Calculated properties

formula  symmetry  system  functional  remark  theoretical band gap [eV]  measured
Hg3CdSe2Te2  R3m  on the lattice of Hg3ZnSe2Te2  HSE06 hybrid DFT  -  0.00  -
B$_{4}$NiTa  Cmmm  -  WC  -  0.00  -
Ti4RuAlN2  P-6m2  -  DFT-LDA  -  0.00  -
Cu2Ga2Ge  P-3m1  -  HISS  -  0.00  -
GaSiTa$_{4}$  I422  -  MS2  -  0.00  -
Na2CuAg3Cl6  C2  -2.4% biaxial strain in the (100) plane  HSE06 hybrid DFT  -  2.72  -
La2AsBi  R-3m  -  MS-PBEl  -  0.00  -
Nb (niobium)  Fddd  at 6 GPa  DFT (PBEsol)  -  0.00  Nb (Im-3m) at ambient pressure: band gap 0 eV (a metal, no gap)
Al$_{2}$NP  P3m1  -0.5% biaxial strain parallel to (0001)  vdW-DF2  doubtful: the gap is so narrow that the bands may be crossed or inverted  0.10  -
Mo$_{2}$N (dimolybdenum nitride)  R$\bar{3}$m  at 8 GPa  DFT (PBEsol)  -  0.00  Mo2N (phase not stated) at ambient pressure: band gap 0 eV (a metal, no gap)
Ga$_{5}$P$_{2}$Sb$_{3}$  I$\bar{4}$m2  at the lattice parameters of Al$_{5}$P$_{2}$Sb$_{3}$  HSE06 hybrid DFT  -  0.77  GaP0.40Sb0.60 (alloy, zinc blende, F-43m): band gap 1.04 eV (film, 300 K, spectroscopic ellipsometry)
InSbSn  P3m1  -0.75% uniaxial deformation along [0001]  HSEsol+SOC  -  0.00  -
InNbO$_{4}$ (indium niobate)  I$\bar{4}$m2  -  HSE06 hybrid DFT  -  3.33  -
PtS$_{3}$TeV  P3m1  at the lattice parameters of SnPtS$_{3}$Te  HSE06 hybrid DFT  -  0.00  -
CLaNi$_{2}$Sb  Cmcm  -  DFT (PBEsol)  -  0.00  -
Mo$_{3}$S$_{2}$SeTe$_{3}$  Cm  at 2 GPa  HSE06+D3(BJ)  -  1.01  -
Al$_{2}$Ge$_{2}$O$_{8}$Sr  P$\bar{3}$  -  LC-ωPBE  -  11.45  -
Bi$_{2}$CuF$_{8}$  C2/m  -  B1WC  -  2.97  -
As$_{2}$CaSrZn  Cmc2$_{1}$  +1.6% biaxial strain parallel to (100)  r2SCAN meta-GGA  -  1.04  -
Co$_{2}$LaSb$_{2}$  Fmmm  -  DFT-LDA  -  0.00  -
AlB$_{2}$BaGaO$_{7}$  R3  -  HSE06 hybrid DFT  -  6.11  -
Ir$_{2}$PtZn$_{4}$  Cmmm  -  BLYP  -  0.00  -
Ruddlesden–Popper O$_{7}$Sr$_{3}$Ti$_{2}$  I4/mmm  shear strain of +0.75% between the [100] and [001] directions  RS-DDH  -  3.82  unstrained O7Sr3Ti2 (layered perovskite, I4/mmm): band gap 3.2 eV
AsK$_{4}$Na$_{2}$Sb  P$\bar{6}$m2  -  DFT-LDA  -  0.41  -